r²SCAN+U gives a neutral missing O atom in TiHfMg2O6 in #146 (oxygen chemical potential at its upper limit) an energy of formation of 6.79 eV.
r²SCAN+rVV10 gives Cs6Br7 in #10 a G of 8 GPa and an elastic modulus (E) of 21 GPa.
r²SCAN predicts that TcP2O6 in #15 has a bulk modulus of 44 GPa.
HSE06 gives KNa2VO4 in I-42m a computed Eg of 5.55 eV.
PBEsol predicts that the (001) surface of Y2Pd in Pnma has an electron work function of 2.86 eV.
r²SCAN gives CdCu2SiTeS3(111) surface in #8 a surface energy σ of 0.41 J m⁻².
r²SCAN+rVV10 gives the (110) surface of LiIr4Bi12 in Im-3 a surface energy σ of 0.80 J m⁻².
r²SCAN predicts that Bi4Rh3Ni3Y6Sb2 in #25 has a formation energy from the elements of -0.87 eV atom⁻¹.
r²SCAN gives Os3As2S4 in #14 a mass density of 9.83 g/cm³, a decomposition energy (negative if stable) of 103 meV per atom and a cohesive energy Ec of 5.01 eV atom⁻¹.
r²SCAN gives Pd6IrCo2 in #164 a formation energy from the elements of 0.03 eV atom⁻¹.
r²SCAN predicts that a neutral missing N atom in VMn3N4 in #221 has a vacancy-induced change in total magnetic moment of 0.11 Bohr magnetons.
r²SCAN gives TaNb2C3 in I4/mmm a mass density of 9.95 g/cm³, a decomposition energy (negative if stable) of 11 meV per atom, a cohesive energy Ec of 7.94 eV atom⁻¹ and a D(EF) of 0.28 per eV per atom.
the study of a defect (r²SCAN+rVV10, against HSE06's band edges) predicts that an As atom occupying a Se lattice site in W2BiSe3SBr2Cl in #2 has a defect formation energy at mid-gap under the most favorable growth conditions of 0.31 eV.
PBEsol gives AlIr2Ta2Sb in #122 a mass density of 13.23 g/cm³ and a decomposition energy (negative if stable) of 48 meV per atom.
HSE06 predicts that KBaMn3As3 in P4/nmm has a computed minimum direct band gap of 1.25 eV.
r²SCAN predicts that a neutral missing O atom in Zr15GeO32 in #1 (oxygen chemical potential at its upper limit) has an energy of formation of 4.44 eV.
r²SCAN gives 2H-TaSe2 a G of 22 GPa and an elastic modulus (E) of 53 GPa.
r²SCAN gives Hf7AsO16 in #1 an average volume per atom of 11.6 Å³/atom.
the study of adsorption in HSE06+D4 (starting from r²SCAN+rVV10's structures) gives WNiO4(010) surface in #13 (slab: large) an energy of adsorption of CO from the D4-corrected HSE06 hybrid functional of -0.59 eV.
r²SCAN gives VK3O4 in #121 an average volume per atom of 20.1 Å³/atom. In the lab, VK3O4 (I-42m) shows a volume of 17.82 Å³/atom (diffraction).
r²SCAN+rVV10 predicts that Th2Ba3Ge3(10-10) surface in #193 has an electron work function of 2.53 eV.
r²SCAN gives HfGaLaCaO6(11-2) surface in #7 a surface energy σ of 1.35 J m⁻².
r²SCAN gives Cu2BaGeS4 in #152 a mass density of 4.46 g/cm³, a decomposition energy (negative if stable) of -3 meV per atom and a cohesive energy Ec of 4.15 eV atom⁻¹. Experiment gives Cu2BaGeS4 (trigonal) a density of 4.43 g/cm³ (from lattice parameters, X-ray).
HSE06 gives SrPbTe2 in I41/amd a computed Eg of 1.99 eV.
r²SCAN gives the (001) surface of La2Os in Pnma a r2SCAN molecular adsorption energy of CH4 of -0.12 eV.
HSE06 gives Hg4P2Se3 in #17 a computed minimum direct band gap of 1.13 eV and a computed energy gap including spin-orbit interaction of 1.10 eV.
r²SCAN gives xenotime YPO4 in #141 a computed Eg of 6.59 eV. As measured, YPO4 (I41/amd) has an optical gap of 8.55 eV (powder, 7 K, exciton peak in VUV luminescence excitation spectrum).
r²SCAN predicts that PdMgCa(210) surface in #62 has a surface energy σ of 0.83 J m⁻².
r²SCAN gives NbHf5Sc2N8 in #194 a mass density of 10.82 g/cm³, a decomposition energy (negative if stable) of 19 meV per atom, a cohesive energy Ec of 7.22 eV atom⁻¹ and a D(EF) of 0.19 per eV per atom.
PBEsol gives NiTiGe half-Heusler a formation energy from the elements of -0.74 eV atom⁻¹.
r²SCAN gives Ga2Zn3RhNi6(-221) surface in #1 (without spin polarization) a surface energy σ of 1.69 J m⁻².
r²SCAN+rVV10 gives Co5Ge2Bi in #194 a G of 30 GPa and an elastic modulus (E) of 81 GPa.